Calculated properties

compound & symmetry & case & theory & remark & result & lab value \\
\hline
CsKTeSe & P3m1 & +1.2% uniaxial strain along [11-20] & SCAN & - & calculated E$_g$^dir 1.204 eV & - \\
Rh$_2$UGe$_2$ & Fmmm, no. 69 & - & DFT-PBEsol & - & magnetization M 0.00 Bohr magnetons per atom & - \\
Li$_2$GeO$_3$ (lithium metagermanate) & Imm2, no. 44 & - & r2SCAN+D3(BJ)-ATM & doubtful: it includes the strain energy of another functional's geometry & E$_{form}$ -2.12 eV/atom & - \\
NiAl$_3$ (nickel trialuminide) & Pmmm, no. 47 & -1.6% biaxial strain in the (001) plane & DFT (LDA) & - & V/N 13.4 A^3/atom & - \\
Sr$_2$GeF$_8$ & C2/m, no. 12 & - & PET-MAD-S 1.6 (machine-learned potential) & - & wavenumber of the lowest-lying optical phonon at the Brillouin zone centre (negative if imaginary) 74.83 cm⁻¹ & - \\
PdCuSc$_3$ & P2/m, no. 10 & - & DFT (r2SCAN) & - & calculated density 5.030 g/cc; mean NN distance 2.766 Å; a 5.608 Å; lattice parameter b 4.542 Å; c 7.901 Å; ∠(a, c) of the conventional cell 90.01 deg & - \\
delta-tantalum nitride & Fm$\bar{3}$m, no. 225 & at 5 GPa & OFR2 & - & mean density of states in a window of roughly ±0.2 eV centred on E$_F$ 0.408 states/eV per atom; mean carrier speed at the Fermi energy 9.927 10⁵ m/s & - \\
Cu$_3$Au & Pmm2, no. 25 & - & AM05 & - & E$_{form}$ 0.04 eV/atom & Cu3Au (phase not stated): formation enthalpy = -6.84 kcal/mol (298.15 K) \\
IrAsO$_2$F$_6$ & Cmmm, no. 65 & - & rev-vdW-DF2 & doubtful: the gap is so narrow that the bands may be crossed or inverted & calculated electronic band gap 0.06 eV & - \\
LaOBr & P4/nmm & - & HSE06+D3 & - & V/N 21.3 A^3/atom & volume = 21.31 Å³/atom (diffraction) \\
C$_4$S$_6$ & P2$_1$/c, no. 14 & at 3 GPa & HSE06+D3(BJ) & - & calculated E$_g$^dir 1.913 eV & - \\
V$_3$Ga (vanadium-gallium) & P6$_3$/mmc, no. 194 & - & DFT (r2SCAN) & - & V/N 13.6 A^3/atom & - \\
Fe5Hg & Cmmm & - & DFT-PBEsol & - & a 4.107 Å; lattice parameter b 12.03 Å; c 3.064 Å; calculated density 10.53 g/cc; mean NN distance 2.452 Å & - \\
RuO$_2$ (ruthenium dioxide) & C2/m, no. 12 & +0.5% biaxial strain in the (001) plane & DFT-PBEsol & - & mean density of states in a window of roughly ±0.2 eV centred on E$_F$ 0.539 states/eV per atom; elastic strain energy 0.340 meV atom⁻¹; mean biaxial stress (tension positive) 1.088 GPa & - \\
Cu$_2$ThSb$_2$ & P$\bar{3}$m1, no. 164 & - & DFT (LDA) & - & mean density of states in a window of roughly ±0.2 eV centred on E$_F$ 0.132 states/eV per atom & - \\
ordered In$_{0.6}$Al$_{0.4}$P & R3m, no. 160 & - & optB88-vdW & doubtful: it includes the strain energy of another functional's geometry & E$_{form}$ -0.39 eV/atom & - \\